DFT results

η-Hf3N2 in R-3m by r²SCAN -> magnetic moment 0.00 μ_B/atom
Fe₇Al₃ in No. 166, double counting: fixed, bands: pbesol, kelvin: 600 by PBEsol+DMFT at 600 K with a fixed double counting, paramagnetic -> DMFT-calculated electronic gap of the paramagnet 0.0 eV, largest screened local moment along one axis from paramagnetic DMFT 2.31 Bohr magnetons, maximum instantaneous local moment along a single axis (DMFT) 2.61 Bohr magnetons
Na₂ZnSi₂O₆ in No. 43 by r²SCAN -> crystal density 3.11 g/cm³, energy above the convex hull of competing phases -3 meV per atom, cohesive energy (E_coh) 5.27 eV atom⁻¹ [experimental value: density = 3.1 g/cm³ (zinc chkalovite)]
Mg₂TeS in No. 122 by r2SCAN+rVV10 -> compression modulus 49 GPa
Ba₃Sn₄P₆ in No. 11 by r²SCAN -> crystal density 4.67 g/cm³, energy above the convex hull of competing phases 32 meV per atom, cohesive energy (E_coh) 3.71 eV atom⁻¹
C14 WFe₂ by r2SCAN+DMFT at 600 K with a fixed double counting -> relative DMFT spectral weight of the magnetic ions at the poorer gap edge (taken as 0 for no gap or a gap set by a wide band) 0.00 %, mean persistent Fe moment (DMFT) 0.64 Bohr magnetons
HfNi₂B₂ in No. 139 by PBEsol+DMFT at 600 K with a fixed double counting, paramagnetic -> DMFT-calculated electronic gap of the paramagnet 0.0 eV, correlation-induced mass enhancement calculated with DMFT 1.19, γ per formula unit (DMFT) 6.3 mJ/(mol K²), maximum instantaneous local moment along a single axis (DMFT) 1.07 Bohr magnetons, largest screened local moment along one axis from paramagnetic DMFT 0.09 Bohr magnetons
Ho₃O₄Cl in No. 63 by r2SCAN+rVV10 -> compression modulus 122 GPa
Cs₆Ni₅F₁₆ in No. 64 by r2SCAN+U -> magnetic moment 0.00 μ_B/atom
LiV₄O₅F₇ in No. 1 by r2SCAN+U -> modulus of rigidity 55 GPa, Young's modulus (Y) 127 GPa
Mn₃Fe in No. 47 by r²SCAN -> site magnetic moment (max.) 3.63 Bohr magnetons, net magnetization 1.22 T, magnitude of the spin polarization at the Fermi level 34 %
α-trisilicon tetranitride by r²SCAN -> formation energy -1.28 eV atom⁻¹ [experimental value: formation enthalpy = -828.7 kJ/mol (powder, 298.15 K, fluorine combustion calorimetry)]